Calculated properties

PBEsol predicts that Sc4Li4Te7Se in R3m (remark: doubtful: the gap is so narrow that the bands may be inverted) has an effective mass of electrons of 0.59 m_e.
rVV10 predicts that SiH4 in I-43m, no. 217 (-1.6% (111) biaxial strain) (remark: doubtful) has an effective mass of electrons of 0.82 m_e.
PBEsol predicts that Li2RaTiSe4 in I-42m, no. 121 has an effective mass of electrons of 2.31 m_e.
LDA predicts that ZrSiC2 in P63mc, no. 186 has an effective mass of electrons of 0.45 m_e.
LDA predicts that SbNO in I212121, no. 24 (under uniaxial strain of -4.5% in the [001] direction, other dimensions fixed) has an effective mass of electrons of 0.39 m_e.
r2SCAN predicts that corundum-type Ga2O3 (-1.2% (10-10) biaxial strain) has an effective mass of electrons of 0.25 m_e. Measurements on Ga2O3 (alpha (corundum, rhombohedral), R-3c) find an electron mass of 0.316 m_e (film, along c, infrared ellipsometry).
BEEF-vdW gives Ag3TlZrS4 in P-43m, no. 215 (constrained to the Ag3TlTiS4 lattice) (remark: doubtful) an effective mass of electrons of 0.54 m_e.
r2SCAN+rVV10 gives HfZrSeS5 in Pm, no. 6 (remark: doubtful) an effective mass of electrons of 0.68 m_e.